Q: What does HSE03 give for LiBiZr2O6 (P4/mmm) (on the lattice of LiBiGe2O6)?
A: The calculated band gap is 3.59 eV.

Task: estimate the PBEsol result for ZnNa2 (I4/mcm, tetragonal) (remark: doubtful: it relaxed to a cell whose proportions differ from the given one's by over 8%).
Answer: mean atomic volume 25.8 Å³/atom

In experiments on BN (hexagonal (layered), P63/mmc), the smallest direct gap is 6.42 eV (film, 300 K, photocurrent excitation spectroscopy).
Q: What does PBEsol+D3(BJ) give for w-BN (P6_3mc, hexagonal) (+1.5% uniaxial strain along [0001])?
A: The calculated smallest direct gap is 8.029 eV.

Task: estimate the vdW-DF2 result for AlTlLi2 (Fm-3m, cubic) (remark: doubtful).
Answer: mean Fermi velocity ⟨vF⟩ 12.18 10⁵ m/s